Simulation summary

Bi4Se2S in R-3m was studied in BEEF-vdW, where its volume equals 32.1 Å³ per atom.

Within HSE03, NiPd2Ta in P4/mmm ((001) biaxial strain, ε = -1.2%) is found to have a lowest optical phonon at the zone centre (negative if imaginary) of 105.3 cm⁻¹.

AuSbSn in P4/nmm was studied in r2SCAN+SOC, where its density of states within about 0.2 eV of the Fermi level equals 0.427 states/eV per atom.

In the lab, CuInS2 (I-42d) shows a band gap of 1.54 eV (chalcopyrite, 298 K). chalcopyrite CuInS2 in I-42d was studied in hybrid DFT (HSE06), where its calculated band gap equals 1.24 eV.

Within DFT (r2SCAN), CdHf2N in Cmcm is found to have a volume of 16.4 Å³ per atom.

InHgRbBr6 in P312 was studied in PBEsol+D3(BJ), where its electron effective mass equals 0.48 electron masses.

AlMn2Ge in I4mm was studied in PET-OMat-S (machine-learned potential), where its volume equals 13.7 Å³ per atom.

Zn2Pb2MgSe5 in I-4m2 was studied in DFT (r2SCAN), where its electron effective mass equals 1.41 electron masses.

Measurements on unstrained InAs (F-43m) find a volume of 27.79 Å³/atom (diffraction). Within r2SCAN+D3(BJ), rocksalt indium arsenide (uniaxial strain ∥ [110]: -1.5%) is found to have a volume of 22.4 Å³ per atom.

GaIn4ScN6 in C2/m was studied in RS-DDH, where its calculated smallest direct gap equals 1.352 eV.

Within SevenNet-l3i5 (machine-learned potential), Mg2Ge3O8 in C2/m is found to have a shear modulus (Hill average) of 60.10 GPa, a Young's modulus (Hill average) of 157.4 GPa, a Poisson's ratio (Hill average) of 0.310, a longitudinal speed of sound in a polycrystal of 6.821 km/s, a transverse speed of sound in a polycrystal of 3.582 km/s and an elastic Debye temperature of 540.2 K.

TiMo3N4 in P-6m2 was studied in DFT-PBEsol (remark: without LO-TO splitting), where its highest zone-center phonon equals 635 cm⁻¹.

Al6InP7 in R3m was studied in DFT-PBEsol, where its electron effective mass equals 0.33 electron masses.

SnTiTe in P4/nmm was studied in rSCAN, where its density of states within about 0.2 eV of the Fermi level equals 0.377 states/eV per atom.

Within DFT (LDA), PbNa2I4 in Cmmm ((001) biaxial strain, ε = -2.4%) is found to have an energy relative to the unstrained cell of 4.058 meV/atom and a mean in-plane stress, positive in tension of -0.801 GPa.

Au2SbAsS4 in P1 was studied in DFT-PBEsol, where its hole mass (harmonic mean over directions) equals 0.436 m_e, its shear modulus (Hill average) equals 10.75 GPa, its Young's modulus (Hill average) equals 27.72 GPa, its highest zone-centre vibration of the computed cell equals 405.0 cm⁻¹, its Poisson's ratio (Hill average) equals 0.289 and its longitudinal speed of sound in a polycrystal equals 2.430 km/s.

CuFr5O2Te in P4/mmm ((110) biaxial strain, ε = -3%) was studied in hybrid DFT (HSE06), where its lowest optical phonon at the zone centre (negative if imaginary) equals 24.72 cm⁻¹.

CsLa2NaTe4 in P2/m (lattice parameters set to NaLa2TlTe4 values) was studied in hybrid DFT (HSE06), where its lowest optical phonon at the zone centre (negative if imaginary) equals 36.50 cm⁻¹.

Sn2AlMgBa in I-4m2 (shear strain of +2.25% between the [001] and [100] directions) was studied in TASK, where its calculated band gap equals 0.00 eV.

Within WC, VBaF6 in R-3m (remark: doubtful: it includes the strain energy of another functional's geometry) is found to have a formation energy of -3.26 eV per atom.

W3TiN4 in P-6m2 was studied in DFT (r2SCAN), where its resistivity from phonons at 300 K (in the basal plane) equals 29.44 μΩ cm, its resistivity from phonons at 300 K (along c) equals 275.8 μΩ cm, its electron-phonon coupling constant λ equals 0.909 and its electrons' mean free path at 300 K equals 2.629 nm.

D022 Ni3V ((001) biaxial strain, ε = -0.75%) was studied in hybrid DFT (HSE06), where its lowest optical phonon at the zone centre (negative if imaginary) equals 205.9 cm⁻¹.

BeCs4As2 in R-3m was studied in DFT-PBEsol (remark: doubtful), where its static dielectric constant equals 9.3.

Within SevenNet-0 (machine-learned potential), CaO3 in Aea2 ((001) biaxial strain, ε = +1%) is found to have a volume of 13.0 Å³ per atom.